{"compound": "C54 TiSi₂", "system": "under biaxial strain of -3% in the (010) plane", "method": "DFT (PBE)", "computed Eg [eV]": 0.0, "observed": "unstrained TiSi2 (face-centred orthorhombic, Fddd): band gap 0 eV (a metal, no gap)"}
{"compound": "FePd₃B₄", "space_group": "Pm", "method": "PET-OMat-S (machine-learned potential)", "frequency of the lowest Γ-point optical mode (negative values denote imaginary frequencies) [cm^-1]": 94.04}
{"compound": "CdBi₂SnS₆", "system": "freestanding sheet", "method": "optB88-vdW", "computed Eg [eV]": 0.9}
{"compound": "Ti₃WSi₈", "space_group": "Amm2", "system": "using the Ti₃WAl₈ cell parameters", "method": "DFT (r2SCAN)", "average distance from each atom to its closest neighbor [angstrom]": 2.573, "mean distance between the silicon site and the 12 closest atoms [angstrom]": 2.799}
{"compound": "AuAlTi₂O₆", "space_group": "Pmm2", "method": "DFT (PBEsol)", "me* [m_e]": 2.97}
{"compound": "1T-TiSe2", "space_group": "P-3m1", "system": "+1% biaxial strain in the (0001) plane", "method": "rev-vdW-DF2", "remark": "doubtful: the average over energy may be far from the value at the Fermi level itself, and can even change the other way", "near-Fermi-level density of states (DOS, window half-width ≈ 0.2 eV) [states/eV per atom]": 0.341}
{"compound": "Fe₄Co₃Ni", "space_group": "Cmmm", "method": "MEAM (force field)", "remark": "without LO-TO splitting", "top zone-centre optical mode [cm^-1]": 297}
{"compound": "PdCo₃Ge₂Si₂", "space_group": "Pm", "method": "SevenNet-l3i5 (machine-learned potential)", "remark": "doubtful: it relaxed to a cell whose proportions differ from the given one's by over 8%", "K0 [GPa]": 145}
{"compound": "In₂AlSb₂As", "space_group": "P3m1", "system": "under biaxial strain of +1.2% in the (0001) plane", "method": "DFT (PBEsol)", "a-axis length [angstrom]": 4.471, "unit-cell parameter c [angstrom]": 10.70, "D_calc [g/cm³]": 5.154, "average distance from each atom to its closest neighbor [angstrom]": 2.646, "smallest first-neighbour distance of antimony [angstrom]": 2.708, "longest Sb–X distance (X = first-shell neighbor) [angstrom]": 2.811}
{"compound": "TiCrC", "space_group": "P3m1", "method": "DFT (PBE)", "average volume per atom [Å3/atom]": 11}
{"compound": "ilmenite NiTiO3", "space_group": "R-3", "system": "-2.4% uniaxial strain along [1-100]", "method": "DFT (PBE)", "mean ε_trans [%]": 0.819}
{"compound": "Pt₄Co₂Ge₃", "space_group": "Amm2", "system": "under biaxial strain of -1% in the (001) plane", "method": "DFT (PBE)", "longest Ge–X distance (X = first-shell neighbor) [angstrom]": 2.854, "strain component in the direction normal to (001) [%]": 1.499}
{"compound": "FePtNiGa", "space_group": "F-43m", "method": "DFT (PBEsol)", "near-Fermi-level density of states (DOS, window half-width ≈ 0.2 eV) [states/eV per atom]": 0.986, "mean Fermi velocity ⟨vF⟩ [10⁵ m/s]": 2.869, "near-EF spin polarization [%]": -53.71, "largest on-site spin moment [μ_B]": 2.895}
{"compound": "Ga₂AlSb₃", "space_group": "I-4m2", "method": "DFT (PBEsol)", "c33 [GPa]": 81.39, "c44 [GPa]": 38.33}
{"compound": "YScInN₃", "space_group": "Cm", "method": "PET-OMat-S (machine-learned potential)", "formation energy from the elements [eV/atom]": -1.1}
{"compound": "PbCaNb₂O₆", "space_group": "P4/mmm", "method": "DFT (PBEsol)", "D_calc [g/cm³]": 6.821, "average distance from each atom to its closest neighbor [angstrom]": 2.167, "a-axis length [angstrom]": 5.671, "unit-cell parameter c [angstrom]": 4.004, "mean distance between the niobium site and the 6 closest atoms [angstrom]": 2.004}
{"compound": "ZrN", "space_group": "P6₃/mmc", "system": "using the TaN cell parameters", "method": "DFT (r2SCAN)", "Debye temperature derived from elastic moduli [K]": 679.1, "observed": "unstrained ZrN (Fm-3m): Debye temperature 515 K (calorimetric, heat capacity)"}
{"compound": "ordered Na₀.₇₅Rb₀.₂₅F", "space_group": "Imma", "system": "Imma ordering, 50% unlike pairs", "method": "MS2", "me* [m_e]": 0.56}
{"compound": "KTaO₃", "space_group": "Pm-3m", "system": "-3% [111] uniaxial strain", "method": "DFT (PBEsol)", "remark": "doubtful: the result may have an error that comes from the set-up or the analysis", "me* [m_e]": 0.40, "observed": "KTaO3 (Pm-3m): electron mass 0.5 m_e (density-of-states, degenerate n-type, Schottky barrier tunnelling)"}
{"compound": "Ni₂GaAs", "space_group": "Pmc2₁", "system": "biaxially strained by +2% in the (001) plane, cell otherwise fixed", "method": "DFT (PBEsol)", "average distance from each atom to its closest neighbor [angstrom]": 2.352, "smallest first-neighbour distance of gallium [angstrom]": 2.387, "longest Ga–X distance (X = first-shell neighbor) [angstrom]": 2.546}
{"compound": "Sc₅AlN₆", "space_group": "R32", "method": "WC", "remark": "doubtful: it includes the strain energy of another functional's geometry", "formation energy from the elements [eV/atom]": -1.8}
{"compound": "CdTiN₂", "space_group": "R-3m", "method": "GW (G0W0 from PBE)", "computed Eg [eV]": 1.6}
{"compound": "SmMn2AlAs", "space_group": "I4mm", "method": "DFT (PBEsol)", "average volume per atom [Å3/atom]": 17}
{"compound": "kappa-carbide Co₃AlC", "method": "rev-vdW-DF2", "remark": "doubtful", "near-Fermi-level density of states (DOS, window half-width ≈ 0.2 eV) [states/eV per atom]": 0.510}
{"compound": "In₂AlP₃", "space_group": "I-4m2", "method": "DFT (LDA)", "average volume per atom [Å3/atom]": 23}
{"compound": "ZrSnS₄", "system": "freestanding sheet, uniaxial ΔL/L0 = +0.8% along the in-plane direction orthogonal to a shortest lattice vector", "method": "DFT (r2SCAN)", "frequency of the lowest Γ-point optical mode (negative values denote imaginary frequencies) [cm^-1]": 43.79}
{"compound": "Ba₃B₂N₄", "space_group": "P2₁2₁2₁", "system": "under biaxial strain of +2.4% in the (001) plane", "method": "PBE0@PBE", "computed Eg [eV]": 4.4}
{"compound": "PdPb₂", "space_group": "I4/mcm", "method": "DFT (PBE)", "average volume per atom [Å3/atom]": 24, "observed": "volume 22.95 Å³/atom (diffraction)"}
{"compound": "Ru₂Rh", "space_group": "Cmcm", "system": "under biaxial strain of -1% in the (100) plane", "method": "DFT (r2SCAN)", "longest Rh–X distance (X = first-shell neighbor) [angstrom]": 2.718, "strain component in the direction normal to (100) [%]": 0.697}
{"compound": "Mg₂Cd₂CaZnS₆", "space_group": "Cm", "method": "DFT (LDA)", "computed Eg [eV]": 1.9}
{"compound": "BaTeO₃", "space_group": "P2₁/m", "method": "DFT (r2SCAN)", "computed direct band gap [eV]": 2.997, "observed": "smallest direct gap 3.8 eV (powder, diffuse reflectance)"}
{"compound": "ZrTaC₂", "space_group": "P4/mmm", "system": "under biaxial strain of -1.6% in the (001) plane", "method": "DFT (PBE)", "a-axis length [angstrom]": 3.193, "unit-cell parameter c [angstrom]": 4.592, "D_calc [g/cm³]": 10.51, "average distance from each atom to its closest neighbor [angstrom]": 2.258, "smallest first-neighbour distance of tantalum [angstrom]": 2.258, "longest Ta–X distance (X = first-shell neighbor) [angstrom]": 2.296}